Within DFT-PBEsol, TiNbRu2Al4 in P-4m2 is found to have a cell volume per atom of 14.7 A^3/atom. Within PBE+U, monoclinic FeMnS2O8 in C2/m (1/1 superlattice) is found to have a cell volume per atom of 12.0 A^3/atom. Within DFT-PBEsol, fcc Ir in Fm-3m is found to have a cell volume per atom of 14.1 A^3/atom. Measurements on it find a volume of 14.15 Å³/atom (diffraction). In2GaAlSb2As2 in Pmm2 (2 + 2 superlattice) was studied in DFT-r2SCAN, where its cell volume per atom equals 28.7 A^3/atom. Within MACE-MPA-0 (machine-learned potential), trigonal NiCoTe4 in P-3m1 (1/1 superlattice) is found to have a cell volume per atom of 23.4 A^3/atom. hexagonal TaMoSe2S2 in P-6m2 (2/2 superlattice) was studied in PBE+D3(BJ), where its cell volume per atom equals 19.2 A^3/atom. Within SevenNet-0 (machine-learned potential), orthorhombic ordered In0.5Al0.5Sb0.25As0.5P0.25 in Pmm2 (3/3 superlattice) is found to have a cell volume per atom of 27.1 A^3/atom. tetragonal ordered TiTa0.5Nb0.5Ru2 in P4/mmm (2/2 superlattice) was studied in MACE-MPA-0 (machine-learned potential), where its cell volume per atom equals 15.2 A^3/atom. Within WC, tetragonal BiBa2 in I4/mmm is found to have a cell volume per atom of 42.5 A^3/atom. orthorhombic SnIn3PdCuAu2 in Pmm2 (1/1 superlattice) was studied in PET-OMAD-S (machine-learned potential), where its cell volume per atom equals 19.1 A^3/atom. Within DFT (LDA), trigonal MnCdS2 in P3m1 is found to have a cell volume per atom of 22.1 A^3/atom. Within PET-OMat-S+D3(BJ) (machine-learned potential), InMgSiN3 in Cc is found to have a cell volume per atom of 12.1 A^3/atom. monoclinic InAlScYN4 in Cm (1/1 superlattice) was studied in DFT-r2SCAN, where its cell volume per atom equals 12.1 A^3/atom. Within PET-MAD-S 1.6 (machine-learned potential), trigonal ordered Mg0.5Zn0.5SiN2 in P3m1 (1/1 superlattice) is found to have a cell volume per atom of 10.6 A^3/atom. Within DFT-r2SCAN, monoclinic calcium bromide chloride in P2/m (1/1 superlattice) is found to have a cell volume per atom of 31.0 A^3/atom. Ga4AsPSb2 in P-4m2 (1 + 1 superlattice) was studied in DFT-PBE, where its cell volume per atom equals 26.0 A^3/atom. Within DFT-PBEsol, tetragonal NiPtFe2 in P4/mmm is found to have a cell volume per atom of 12.1 A^3/atom. Within PET-OMat-S (machine-learned potential), Co2NiPtSi4 in Pmm2 (2 + 2 superlattice) is found to have a cell volume per atom of 12.3 A^3/atom. Within Stillinger-Weber (force field), trigonal ordered Zn0.25Cd0.25Hg0.5S0.5Te0.5 in P3m1 (2/2 superlattice) is found to have a cell volume per atom of 27.8 A^3/atom. Within DFT-PBEsol, monoclinic ordered Ge0.5Sn0.5O2 in P21/m is found to have a cell volume per atom of 12.2 A^3/atom. Ga4N2AsP in P21 (2 + 2 superlattice) was studied in DFT-PBEsol, where its cell volume per atom equals 15.7 A^3/atom. cubic Zn3Li2Te4 in P-43m was studied in DFT (LDA), where its cell volume per atom equals 24.9 A^3/atom. trigonal ordered LiBr0.5Cl0.5 in P-3m1 (3/3 superlattice) was studied in revPBE+D3(BJ), where its cell volume per atom equals 17.5 A^3/atom. Within PET-OMAD-S (machine-learned potential), InGaSeS in Pm (3 + 3 superlattice) is found to have a cell volume per atom of 22.6 A^3/atom.